Computed values

With LDA, we obtain for InGaAsSb (No. 156) a lattice constant a of 4.261 Å and a unit cell dimension c of 7.028 Å.

Calculations on Mg4SiGe (P4/mmm) with LDA yield a lattice constant a of 4.441 Å, a unit cell dimension c of 6.274 Å, a ρ of 2.656 g/cc, a mean distance to the closest neighbouring atom of 2.717 Å and a min. internuclear distance of 2.716 Å.

Calculations on SnAgAu₂ (No. 187) with LDA yield a lattice constant a of 4.118 Å, a unit cell dimension c of 5.601 Å, a ρ of 12.53 g/cc, a mean distance to the closest neighbouring atom of 2.754 Å and a min. internuclear distance of 2.748 Å.

With PBE, we obtain for ordered PtIn₁.₅Ga₀.₅ (No. 115) a lattice constant a of 4.499 Å and a unit cell dimension c of 6.405 Å.

With PBEsol, we obtain for potassium hydrosulfide (KHS) (No. 11) a lattice constant a of 4.279 Å, a lattice constant b of 4.870 Å, a unit cell dimension c of 6.498 Å, a ρ of 1.806 g/cc, a mean distance to the closest neighbouring atom of 1.874 Å and a lattice angle β of the conventional cell of 101.5 deg. Measurements on KHS (P21/m) find a = 4.306, b = 4.91, c = 6.538 Å (4 K, neutron powder diffraction, on the paper's own axes). Measurements on KHS (trigonal, R-3m) find a density of 1.7 g/cm³.

Calculations on Cl(Br) in GaLa₃Br₃ (No. 221) (1 in 12) with PBE yield a lattice constant a of 6.130 Å, an average distance from the dopant site to its 4 nearest neighbors of 3.005 Å and a relative variation of the volume per atom of -0.654 %.

With PBE, we obtain for N(C) (site 1 of 2) in 4H-silicon carbide (No. 186) (1 in 16) a lattice constant a of 3.098 Å, a unit cell dimension c of 10.11 Å, an average distance from the dopant site to its 4 nearest neighbors of 1.934 Å and a relative variation of the volume per atom of -0.494 %.

Calculations on Br substituting for Cl in ZrNCl (R-3m) (1 in 8) with r2SCAN+D3(BJ) yield a lattice constant a of 3.608 Å, a unit cell dimension c of 27.87 Å, an average distance from the dopant site to its 6 nearest neighbors of 3.036 Å and a relative variation of the volume per atom of 1.377 %.